compound & space group & system & theory & remark & highest-frequency Γ mode without LO–TO splitting [cm-1] & measured \\
\hline
TiZrZn2 & P4/mmm, tetragonal & - & HSE & without LO-TO splitting & 240 & - \\
Tl2CdZnF6 & P4/mmm, tetragonal & biaxially strained by -1.2% in the (001) plane & GGA-PBEsol & without LO-TO splitting & 519 & - \\
HfZr3CN2 & Imm2 & - & GGA-PBEsol & without LO-TO splitting & 571 & - \\
CsGaCdBr6 & P312, trigonal & in the CsScCdBr6 lattice & MACE-MPA-0 (machine-learned potential) & without LO-TO splitting & 185 & - \\
BaSrCa2Sb2O & I4mm, tetragonal & biaxially strained by -2.4% in the (001) plane & HSE & without LO-TO splitting & 308 & - \\
Ni4Ga3Ge & P4/mmm & - & r²SCAN & without LO-TO splitting & 218 & - \\
MnFe2Pt & I4/mmm, tetragonal & in the MnFe2Ni lattice & MACE-MPA-0 (machine-learned potential) & without LO-TO splitting & 285 & - \\
Ta3W2Ru & Cmm2, orthorhombic & - & GGA-PBEsol & without LO-TO splitting & 211 & - \\
Sc6Lu2InS3 & C2/m, monoclinic & - & GGA-PBEsol & without LO-TO splitting & 375 & - \\
CaFeO4 & I-4 & on the lattice of CaRuO4 & SevenNet-0 (machine-learned potential) & without LO-TO splitting & 608 & - \\
cubic perovskite BaNbO3 & - & - & r²SCAN & without LO-TO splitting & 523 & - \\
CoFeO3 & R3c, rhombohedral & - & SevenNet-0 (machine-learned potential) & without LO-TO splitting & 510 & - \\
Ge5Si3 & Cm, monoclinic & biaxially strained by -1% in the (010) plane & Tersoff (force field) & without LO-TO splitting & 454 & - \\
Rh2Sn3Pb & Fmm2, orthorhombic & at 6 GPa & r²SCAN & without LO-TO splitting & 238 & - \\
Mn2Fe2Ni & I4mm & +1% uniaxial strain along [001] & SevenNet-0 (machine-learned potential) & without LO-TO splitting & 409 & - \\
rock-salt NbC & Fm-3m & +2.25% uniaxial strain along [111], other dimensions held & optB88-vdW & without LO-TO splitting & 485 & unstrained NbC (Fm-3m): zone-centre TO phonon = 17 THz (zone-centre optical mode, TO and LO not distinguished) \\
aluminum nitride & - & - & MEAM (force field) & without LO-TO splitting & 803 & AlN (F-43m): highest zone-centre phonon = 646 cm⁻¹ (film, infrared spectroscopic ellipsometry) \\
tantalum phosphide & I4_1md, tetragonal & -2.4% [110] uniaxial strain, lateral dimensions fixed & SG4 & without LO-TO splitting & 422 & unstrained TaP (non-centrosymmetric body-centred tetragonal (NbAs type), I41md): highest zone-centre phonon = 410.9 cm⁻¹ (single crystal, 300 K, polarized micro-Raman) \\
Al4Sn & I4/m & - & HSE & without LO-TO splitting & 261 & - \\
K2HgSe & Fm-3m, cubic & - & r²SCAN & without LO-TO splitting & 126 & - \\
Ba3CaTe4 & Cmmm, orthorhombic & biaxially strained by +2% in the (001) plane & GGA-PBEsol & without LO-TO splitting & 154 & - \\
Hg2Cd3SSe4 & Imm2, orthorhombic & - & Stillinger-Weber (force field) & without LO-TO splitting & 355 & - \\
CdCN2 & R-3m & +1.5% uniaxial strain along [11-20] & GGA-PBEsol & without LO-TO splitting & 2013 & - \\
Fe3Ni2 & C2/m, monoclinic & - & r²SCAN & without LO-TO splitting & 303 & - \\